## MnNiZn6 (P4/mmm, #123)
PBEsol results
volume: 13 Å³/atom

## VNi2Zn3 (P4/mmm, #123)
HSE06 results
volume: 12 Å³/atom

## germanium selenide (GeSe) (Imm2, #44)
PBEsol results
volume: 24 Å³/atom
expt.: GeSe (Pnma): volume 22.91 Å³/atom (diffraction)

## orthorhombic silver indium selenide
MACE-MPA-0 (machine-learned potential) results
volume: 29 Å³/atom
expt.: AgInSe2 (I-42d): volume 27.27 Å³/atom (diffraction)

## Zr5TiN (Cm, #8)
PBEsol results
volume: 19 Å³/atom

## SrTl3 (Pm-3m, #221)
PBEsol results
volume: 29 Å³/atom

## HfSnS4 (P21/m, #11)
SevenNet-0+D3(BJ) (machine-learned potential) results
volume: 22 Å³/atom

## CsLiSe (P21/m, #11)
HSE06 results
volume: 39 Å³/atom